First-principles data

At the PET-MAD-S 1.6+D3(BJ) (machine-learned potential) level, beta-hafnium nitride chloride shows a mean atomic volume of 17.0 Å3/atom. At the PBE level, ScFeGe (P-62m, #189) (+0.5% isotropic strain within the (10-10) plane) shows a mean atomic volume of 16.1 Å3/atom. At the LAK level, Sr2RuZrO6 (P4/mmm, #123) (under an applied pressure of 8 GPa) shows a mean atomic volume of 13.1 Å3/atom. According to PET-MAD-S 1.6 (machine-learned potential), zinc-blende GaP (F-43m) has a mean atomic volume of 20.2 Å3/atom. When it is measured, the volume is 20.24 Å³/atom (diffraction).